DFT results

Compound  Symmetry  Case  Method  Remark  Result  experiment
PbZn3Se3Te  Imm2  on the lattice of CdZn3Se3Te  GW (G0W0@r²SCAN)  -  calculated minimum direct band gap 1.624 eV  -
C₁₂H₁₂Te₄  C2/m  pressurized to 4.5 GPa  HISS+SOC  -  calculated minimum direct band gap 0.871 eV  -
AlSeF  P-1  -  r²SCAN+D3(BJ)  -  calculated minimum direct band gap 3.766 eV  -
SrCu₂GeSe₄  P3₂21  constrained to the SrCu₂GeS₄ lattice  HSE06  -  calculated minimum direct band gap 2.281 eV; median optical excitation energy 5.780 eV  -
SrGa₂P₂  P6₃/mmc  -  evGW0@r²SCAN  -  calculated minimum direct band gap 1.361 eV  -
InGa₃P₂As₂  Cm  -  r²SCAN+D3(BJ)  -  calculated minimum direct band gap 1.147 eV  -
BaScAuTe₃  Cmcm  -  PBEsol  -  calculated minimum direct band gap 0.306 eV  -
K₂Na₂PoS  P4/nmm  -  HSE06  -  calculated minimum direct band gap 2.101 eV  -
Tl₃WO₃F₃  R3  pressurized to 2 GPa  DD-r²SCANH  -  calculated minimum direct band gap 5.540 eV  -
Zr₄Fe₂Pt₂SbAs₃  C2  -4.5% (100) biaxial strain, out-of-plane dimension fixed  HSE06  -  calculated minimum direct band gap 2.212 eV  -
Al₂S₃  I4₁md  -  r2SCAN  -  calculated minimum direct band gap 3.694 eV  Al2S3 (α, P61): band gap 4.1 eV (300 K)
NaCaP  F-43m  -  HSE06  -  calculated minimum direct band gap 2.784 eV; median optical excitation energy 5.127 eV  -
RbInBiH  R3m  -  PBEsol  doubtful: the gap is so narrow that the bands may be crossed or inverted  calculated minimum direct band gap 0.047 eV  -
BaCa₂Sc₄O₉  R3̄m  -  mBEEF  -  calculated minimum direct band gap 3.170 eV  -
KCNO  Pbcm  -  HSE06@PBE  -  calculated minimum direct band gap 6.243 eV  -
LaY₄AlO₉  Cm  -  SCAN  -  calculated minimum direct band gap 4.189 eV  -
O  Pnnm  -  GW (G0W0@r²SCAN)  -  calculated minimum direct band gap 7.723 eV  -
CuInSi2O6  R3  -  LAK  -  calculated minimum direct band gap 1.024 eV  -
LiTiRhSn  F4̄3m  -  HSE06  -  calculated minimum direct band gap 2.130 eV  -
AgSbS₁₆F₆  C2/c  pressurized to 1 GPa  HSE06+D3(BJ)  -  calculated minimum direct band gap 3.640 eV  -
ordered GeSe₀.₂₅Te₀.₇₅  Pm  under uniaxial strain of +1.6% in the [100] direction  LDA  doubtful: the gap is so narrow that the bands may be crossed or inverted  calculated minimum direct band gap 0.272 eV  -
C₇H₄BrNS  P2₁  pressurized to 3 GPa  evGW0@r²SCAN  -  calculated minimum direct band gap 4.237 eV  -
BiNbO4  Cmc21  -  r²SCANh  -  calculated minimum direct band gap 3.849 eV  BiNbO4 (P-1): band gap 3.36 eV (powder, diffuse reflectance)
Na₂O  R3̄m  -  HSE06  -  calculated minimum direct band gap 2.233 eV  -
Pb2Si3O8  C2/m  -  r²SCANh  -  calculated minimum direct band gap 4.721 eV  -
Ga₂AlN₃  P3m1  -  LDA  -  calculated minimum direct band gap 2.608 eV  Ga2AlN3 (alloy, P63mc): band gap 4.09 eV (film, photoluminescence peak)
PbBi₂ZrO₆  R3  -  PBEsol  -  calculated minimum direct band gap 2.400 eV  -
HfWO₅  C2/m  -  AM05  -  calculated minimum direct band gap 1.982 eV  -
PbAs2O6  P-31m  -  HSE06  -  calculated minimum direct band gap 4.296 eV; harmonic average of the effective mass of holes over crystal directions 0.571 m_0  -
wurtzite BeO  P63mc  -  GW (G0W0@PBE)  -  calculated minimum direct band gap 10.35 eV  band gap 10.6 eV (wurtzite)
C₁₁H₁₅CuCl₂N₂O₂  P1  constrained to the C₁₁H₁₅AuCl₂N₂O₂ lattice  GW (G0W0@r²SCAN)  -  calculated minimum direct band gap 2.682 eV  -
Cs2ScAlC4O12  P-1  -  DD-r²SCANH  -  calculated minimum direct band gap 8.467 eV  -